According to r²SCAN, the strontium zinc sulfide Sr2ZnS3 in #62 has a hole polaron binding energy (Fröhlich model) of 92 meV and an electron polaron binding energy (Fröhlich model) of 60 meV. According to r2SCAN+rVV10, MgWO4 in C2/c has an ω_max of 960 cm-1, a highest LO phonon frequency at Γ of 960 cm-1, an average phonon frequency of 409 cm-1, a Debye temperature from the mean phonon frequency of 785 K, a largest gap in the phonon spectrum of 89 cm-1 and a zero-point energy (ZPE) of 76.1 meV per atom. According to r²SCAN, the potassium gallium chromium oxide KGaCr2O8 in #12 (remark: without LO-TO splitting) has a maximum zone-center phonon frequency (no LO-TO splitting) of 1041 cm-1. According to r2SCAN+rVV10, the silver tantalum sulfide Ag3TaS4 in #215 (at T = 300 K) has a cubic-to-harmonic force ratio in percent at classical thermal displacements of 19, a % of heat-carrying phonon scattering from 4ph processes of 36 and a coherences' conductivity κ_C as a percentage of total lattice thermal conductivity of 6. At the r²SCAN level, strontium pyroborate (Sr2B2O5) in #14 shows an ω_max of 1492 cm-1, a highest LO phonon frequency at Γ of 1492 cm-1, an average phonon frequency of 493 cm-1, a Debye temperature from the mean phonon frequency of 947 K, a largest gap in the phonon spectrum of 213 cm-1 and a zero-point energy (ZPE) of 91.8 meV per atom. At the HSE06 + spin-orbit coupling level, holes in Sr3Ge2N2 in P21/m shows a 600 K Seebeck coefficient when doped to 1e+18 carriers per cubic centimeter of -5 uV/K, a 600 K Seebeck coefficient when doped to 1e+19 carriers per cubic centimeter of -5 uV/K, a 600 K Seebeck coefficient when doped to 1e+20 carriers per cubic centimeter of -6 uV/K and a 600 K Seebeck coefficient when doped to 1e+21 carriers per cubic centimeter of -9 uV/K. According to r²SCAN, rock-salt HfN in Fm-3m has a temperature coefficient of resistivity at 300 K of 0.40 % per K, a resistivity ρ at T = 77 K of 2.3 μΩ-cm, a resistivity of a 8 nm nanowire along the most favorable of the three axes at 300 K of 22 μΩ-cm, a current-weighted electron mean free path at 300 K of 4.4 nm, a Drude scattering time τ at 300 K of 3.6 fs and an electronic thermal conductivity from the Wiedemann–Franz law at 300 K of 47 W/m·K. At the r²SCAN level, Sr2Sb2O2S3 in #12 (remark: has imaginary modes) shows an optical dielectric constant of 7.85, an index of refraction of 2.80, a Δn of 1.193, a reflectance in the transparent region below the gap of 0.225, an electronic polarizability of 32.9 Å³ per formula unit and a highest polar LO phonon frequency of 661 cm-1. According to r2SCAN and r2SCAN+rVV10, Ba2GeP2 in #14 has an optical dielectric constant of 9.46, an ε_ion of 7.28, an index of refraction of 3.08, a Δn of 0.253, a reflectance in the transparent region below the gap of 0.259 and an electronic polarizability of 25.9 Å³ per formula unit. According to r2SCAN + spin-orbit coupling, the barium palladium telluride BaPdTe in #109 (remark: The undoped crystal's own electrons and holes change the coefficient by 10 μV/K or more up to 10¹⁸ per cm³ at 600 K and up to 10¹⁹ at 900 K, and the second set's often at heavier doping and lower temperature too. Those values hang on the gap, and on giving electrons and holes the same relaxation time. r2SCAN usually makes a gap too narrow. HSE06 gives these bands a gap of 1.08 eV) has a σ/τ (undoped, 600 K) of 0.029 ×10¹⁸ per Ω m s and a σ/τ (undoped, 900 K) of 0.45 ×10¹⁸ per Ω m s. According to r²SCAN, wadeite-type Rb2SnSi3O9 has a volume per atom of 14.3 Å3/atom. When it is measured, the volume is 13.97 Å³/atom (diffraction). At the r2SCAN + spin-orbit coupling level, electrons in GaAl2P3 in Cc shows a 300 K Seebeck coefficient when doped to 1e+18 carriers per cubic centimeter of -476 uV/K, a 300 K Seebeck coefficient when doped to 1e+19 carriers per cubic centimeter of -282 uV/K, a 300 K Seebeck coefficient when doped to 1e+20 carriers per cubic centimeter of -113 uV/K and a 300 K Seebeck coefficient when doped to 1e+21 carriers per cubic centimeter of -33 uV/K.